Simulation summary

r2SCAN meta-GGA predicts that HfMoC [P31m] (remark: doubtful) has a resistivity from phonons at 300 K (in the basal plane) of 100.0 μΩ cm, a resistivity from phonons at 300 K (along c) of 111.2 μΩ cm, an electron-phonon coupling constant λ of 0.447 and an electrons' mean free path at 300 K of 2.896 nm.

In experiments on unstrained V (Im-3m), the plasma energy is 5.16 eV (Drude fit by eye to infrared optical constants) and the plasma energy is 4.92 eV (from infrared Drude fit, optical). TASK predicts that bcc vanadium (+0.75% uniaxial strain along [111]) has a mean Fermi velocity of 4.322 10⁵ m/s, a Drude plasma energy (mean over directions) of 8.373 eV, a Drude plasma energy (in the basal plane) of 8.339 eV, a Drude plasma energy (along c) of 8.438 eV, a resistivity times mean free path, ρλ (mean over directions) of 3.535 10⁻¹⁶ Ω m² and a resistivity times mean free path, ρλ (in the basal plane) of 3.566 10⁻¹⁶ Ω m².

HSE06 hybrid DFT predicts that AlIn5As6 [P-31m] has a theoretical band gap of 0.0 eV.

HSE06 hybrid DFT gives GeSn3Te3Se [Amm2, no. 38] (remark: doubtful: the gap is so narrow that the bands may be inverted) a hole mass (harmonic mean over directions) of 0.043 m_e.

MACE-MPA-0 (machine-learned potential) gives LaPd2Sn2 [C2/m, no. 12] a bulk modulus of 79 GPa.

r2SCAN meta-GGA gives Ca4Cu3AuGa2 [Cm, no. 8] (+1% biaxial strain in the (001) plane) a lowest optical phonon at the zone centre (negative if imaginary) of 60.82 cm⁻¹.

HSE06 hybrid DFT gives Ga5Si [P-62m, no. 189] a volume of 18 Å³ per atom.

In the lab, unstrained SnSe (halite, Fm-3m) shows a = 6.02 Å (298 K). In the lab, unstrained SnSe (orthorhombic distorted rock salt, Pnma) shows a density of 6.18 g/cm³ (300 K). DFT (PBEsol) gives rock-salt tin selenide [Fm-3m, no. 225] (-3% uniaxial strain along [111]) a lattice constant a of 5.925 Å, a density of 6.320 g/cm³, a mean distance to the nearest neighbour of 2.962 Å, a shortest distance from Se to its first shell of neighbours of 2.962 Å, a longest distance from Se to its first shell of neighbours of 2.962 Å and a mean transverse strain of 1.080 %.

optB86b-vdW predicts that TiVPd2Si4 [P4/mmm, no. 123] has a density of states within about 0.2 eV of the Fermi level of 0.601 states/eV per atom.

DFT (PBEsol) predicts that ScTaB2 [Amm2, no. 38] has a resistivity at 300 K of 23 μΩ cm.

r2SCAN+SOC gives NbPdAl [I4mm, no. 107] a volume of 15 Å³ per atom.

SevenNet-0 (machine-learned potential) predicts that Pb2ClF5 [I4mm, no. 107] has a volume of 25 Å³ per atom.

r2SCAN+rVV10 gives ZrVCoSi2 [I-4m2, no. 119] a density of states within about 0.4 eV of the Fermi level of 0.508 states/eV per atom, a spin polarisation near the Fermi level of 42.66 % and a largest spin moment on one atom of 1.412 μB.

DFT (PBEsol) predicts that MgY2ScN [P4/mmm] has a density of states within about 0.2 eV of the Fermi level of 0.718 states/eV per atom, a shear modulus (Hill average) of 57.38 GPa, a Young's modulus (Hill average) of 139.6 GPa, an elastic constant C11 of 154.0 GPa, an elastic constant C12 of 26.43 GPa and an elastic constant C13 of 56.01 GPa.

HSE06 hybrid DFT predicts that CaRuNiGa2 [I-4m2, no. 119] has a volume of 18 Å³ per atom.

CHGNet 0.3.0 (machine-learned potential) predicts that CsInBr2 [R-3m, no. 166] (+1.5% biaxial strain in the (0001) plane) has an energy relative to the unstrained cell of 0.394 meV/atom and a mean in-plane stress, positive in tension of 0.099 GPa.

DFT (PBEsol) gives ZnTiN2 [I-42d] a theoretical band gap of 1.6 eV.

HSE06 hybrid DFT predicts that Al2Ga2NAs3 [Cm, no. 8] has a formation energy of -0.4 eV per atom.

r2SCAN+D3(BJ) gives K2ThBr6 [P-31m, no. 162] a theoretical band gap of 4.5 eV.

Experiment gives TiNBr (Pmmn) a volume of 18.26 Å³/atom (diffraction). rVV10 gives TiNBr [R-3m] a volume of 17 Å³ per atom.

r2SCAN meta-GGA predicts that PtAgCu [I4mm, no. 107] (on the lattice of AuAgCu) has a resistivity times mean free path, ρλ (in the basal plane) of 8.314 10⁻¹⁶ Ω m² and a resistivity times mean free path, ρλ (along c) of 13.10 10⁻¹⁶ Ω m².

EDIP (force field) predicts that 3C-SiC [F-43m] (-0.5% biaxial strain in the (111) plane) has a lowest optical phonon at the zone centre (negative if imaginary) of 1094 cm⁻¹.

SevenNet-0 (machine-learned potential) gives ordered PbSi0.25Ge0.75 [P3m1, no. 156] a lowest optical phonon at the zone centre (negative if imaginary) of 16.67 cm⁻¹.

HSE06 hybrid DFT gives CsSiSe3 [P-1, no. 2] a theoretical band gap of 2.5 eV.